Simulation summary

crystal; space group; case; expt.; theory; remark; result
Au7 Cu2; P-31m; -; -; EAM (force field); without LO-TO splitting; highest phonon wavenumber at q = 0 (without LO–TO splitting) 163 cm-1
Zn2GeO4; R-3; -3% uniaxial strain along [0001], other dimensions held; unstrained Zn2GeO4 (R-3): highest zone-centre phonon 802 cm⁻¹ (micro-Raman); DFT (r2SCAN); without LO-TO splitting; highest phonon wavenumber at q = 0 (without LO–TO splitting) 822 cm-1
S8 Ta1 W3; P-6m2; -; -; rev-vdW-DF2; -; heat of formation -1.01 eV per atom
rhombohedral perovskite LaCuO3; -; (0001) plane strained biaxially by +0.5%; -; PBEsol+DMFT; -; "largest screened d-shell local moment in the paramagnetic phase 0.108 μB; maximum instantaneous local moment of a d shell 0.940 μB; quasiparticle mass enhancement 1.317"